Compound & Space group & Case & Method & V/N [Å^3/atom] & experiment \\
\hline
TiWCoPt & Pmmm & - & HSEsol & 13.6 & - \\
Sc2MoZn & P4/mmm & - & MACE-MPA-0 (machine-learned potential) & 18.7 & - \\
tetragonal ZnRb2O2 & I4/mmm & - & DFT (r2SCAN) & 23.1 & ZnRb2O2 (P21/c): volume = 21.15 Å³/atom (diffraction) \\
monoclinic PN (phosphorus mononitride) & C2/m & - & SCAN+rVV10 & 19.6 & - \\
orthorhombic Ni2Ti & Cmcm & +1% uniaxial strain along [010] & hybrid DFT (HSE06) & 12.1 & - \\
Mg2ZnCd2S5 & Imm2 & - & DFT (PBEsol) & 22.6 & - \\
hexagonal GaRuTi & P-62m & - & PET-OMat-S (machine-learned potential) & 14.9 & - \\
CsLiCdS2 & I-4m2 & - & PBEsol+D3(BJ) & 23.4 & - \\